Formula, Symmetry, Case, Method, Remark, Result, measured
Cd8S7Se, "Cmmm, #65", "neutral sulfur monovacancy (site 3 of 3), 32-atom cell, from the pure elements", PBEsol, -, defect formation energy 2.11 eV, -
NbSTe, "R3m, #160", "sheet, 3 layers", vdW-DF-C09, -, density of states within about 0.2 eV of the Fermi level 0.849 states/eV per atom, -
platinum disulphide (PtS2), "P-3m1, #164", "sheet, 2 layers", HSE06, -, theoretical smallest direct gap 1.946 eV, -
cubic barium metatitanate, "Pm-3m, #221", -, LDA, -, volume 12.3 Å³/atom, volume = 12.89 Å³/atom (diffraction)
sulvanite copper niobium selenide, "P-43m, #215", -, BLYP, -, theoretical widest gap near the Fermi level 1.389 eV; theoretical gap between filled and empty levels 1.389 eV, band gap = 2.13 eV (optical)
SnGeO2, "P4/nmm, #129", "neutral oxygen self-interstitial, 32-atom cell", rev-vdW-DF2, -, largest shift of a host atom 0.312 Å, -
K2Sb2ZrS6, P-3, "neutral S-on-Sb antisite, 33-atom cell, from the pure elements", r²SCAN, doubtful: it includes the strain energy of another functional's geometry, defect formation energy 2.26 eV, -
GaAlZnP2I2, -, sheet, HSEsol, doubtful: it includes the strain energy of another functional's geometry, energy of mixing from ZnAl2P2I2 and ZnGa2P2I2 as such sheets -2.144 meV/atom, -